DFT results

PET-MAD-S 1.6 (machine-learned potential) run on BaZn3In (space group I4mm) finished: enthalpy of formation = -0.3 eV per atom
HSE run on SrN6 (space group Fddd, no. 70), at 2.5 GPa finished: d_max from Sr to its first coordination shell = 2.692 angstrom, volume strain ε_V = -5.939 %
HSE run on Sr3SSe2 (space group P-3m1, no. 164) finished: theoretical E_g = 3.2 eV
PET-OMat-S (machine-learned potential) run on PdPtFeTa (space group I-4m2, no. 119), -1% biaxial strain in the (001) plane finished: energy relative to the unstrained structure = 2.559 meV atom⁻¹, average in-plane stress (σ_xx + σ_yy)/2 (tensile > 0) = -2.829 GPa
r2SCAN+D3(BJ)-ATM run on WMg2O5 (space group Cmcm, no. 63) (remark: without LO-TO splitting) finished: maximum zone-center phonon frequency (no LO-TO splitting) = 895 cm-1
GGA-PBEsol run on KCaAs (space group P4/nmm) finished: C33 = 38.73 GPa, C44 = 6.21 GPa, Poisson's ratio (Voigt–Reuss–Hill average) = 0.298, longitudinal acoustic velocity (polycrystalline average) = 3.816 km/s, aggregate shear-wave velocity V_S = 2.046 km/s, Debye temperature (elastic) = 213.0 K
r²SCAN run on TaRh2Ru (space group P4/mmm) finished: mass per unit volume = 14.03 g/cm³, mean nearest-neighbour distance = 2.721 angstrom, lattice parameter a = 3.848 angstrom, c = 3.900 angstrom, Ru-site bond length averaged over the 12 nearest neighbours = 2.733 angstrom
SOGGA run on BiYO4 (space group I41/amd, no. 141) (remark: doubtful) finished: hole effective mass (harmonic mean over directions) = 1.399 mₑ
HISS+SOC run on cubic antiperovskite K3OI finished: theoretical E_g = 2.9 eV
PBEsol+U run on Zn3CdTe4 (space group P-4m2, no. 115), -0.8% biaxial strain in the (001) plane finished: energy relative to the unstrained structure = 0.737 meV atom⁻¹, average in-plane stress (σ_xx + σ_yy)/2 (tensile > 0) = -0.475 GPa
GGA-PBEsol run on CuNb5 (space group P4/mmm, no. 123) finished: lowest optical-branch frequency at the BZ center (negative for an imaginary mode) = 82.74 cm-1
MACE-MPA-0 (machine-learned potential) run on Bi2MgSrK2 (space group P-4m2, no. 115) finished: lowest optical-branch frequency at the BZ center (negative for an imaginary mode) = 48.69 cm-1
HSE run on Cu2GeS2Se (space group Imm2) finished: lowest optical-branch frequency at the BZ center (negative for an imaginary mode) = 68.37 cm-1
GGA-PBEsol run on Ga2Pt2ScCa (space group P-3m1, no. 164) (remark: without LO-TO splitting) finished: maximum zone-center phonon frequency (no LO-TO splitting) = 237 cm-1
r²SCAN run on Al3InSb2P2 (space group P3m1, no. 156) (remark: without LO-TO splitting) finished: maximum zone-center phonon frequency (no LO-TO splitting) = 437 cm-1
SevenNet-0+D3(BJ) (machine-learned potential) run on antimonselite (antimony(III) selenide), -2% biaxial strain in the (010) plane finished: atomic volume = 25 Å³/atom; vs experiment: unstrained Sb2Se3 (Pnma): volume = 27.09 Å³/atom (diffraction)
optB88-vdW run on ScAcSO6 (space group P312, no. 149) finished: conduction-band effective mass = 0.55 mₑ
r²SCAN run on AgLiBa2P2 (space group C2/m, no. 12) finished: enthalpy of formation = -1.0 eV per atom
r²SCAN run on Sc3PS2 (space group Immm, no. 71) finished: lowest optical-branch frequency at the BZ center (negative for an imaginary mode) = 152.0 cm-1
r2SCAN+SOC run on GaMo3C2 (space group P63/mmc, no. 194), on the lattice of V3GaC2 finished: D(E) averaged from about 0.4 eV below to about 0.4 eV above E_F = 0.611 states/eV per atom
r²SCAN run on MgSr2Sb2 (space group Cmc21, no. 36) finished: theoretical min. direct gap = 1.481 eV
HSE run on silicon diselenide (space group I-42d, no. 122) finished: theoretical min. direct gap = 3.540 eV
r²SCAN run on Ru2O5 (space group C2/m, no. 12) finished: atomic volume = 13 Å³/atom
HISS run on Rb4Au4Se2TeS (space group Imm2) finished: theoretical min. direct gap = 3.222 eV
GGA-PBEsol run on AlCuNb4 (space group I422, no. 97) finished: incompressibility = 177 GPa
r²SCAN run on RuAsTe (space group P21/c, no. 14) finished: theoretical E_g = 1.1 eV
HSE run on Tl4SiGe3P4 (space group Cm, no. 8) finished: atomic volume = 25 Å³/atom
HSE run on ZnBa2F6 (space group P-3m1, no. 164), +1.5% uniaxial strain along [0001] finished: theoretical min. direct gap = 8.299 eV
GGA-PBEsol run on AgMgSc4 (space group P4/mmm, no. 123) finished: C33 = 70.89 GPa, C44 = 48.12 GPa, free-carrier plasma energy averaged over all directions = 3.021 eV, in-plane Drude plasma frequency = 3.450 eV, ħω_p,c = 1.891 eV, bulk resistivity × MFP, directional mean = 12.00 10⁻¹⁶ Ω m²
MS2 run on Al2B4N5Sb (space group R3) finished: theoretical min. direct gap = 2.962 eV
PET-MAD-S 1.6+D3(BJ) (machine-learned potential) run on Bi3Mg4K (space group P4/mmm, no. 123) finished: enthalpy of formation = -0.5 eV per atom
PBEsol+DMFT run on PdO2F (space group C2221, no. 20) finished: largest lasting magnetic moment of any d shell in the paramagnetic regime = 0.701 Bohr magnetons, largest unscreened (instantaneous) d-shell local moment = 1.276 Bohr magnetons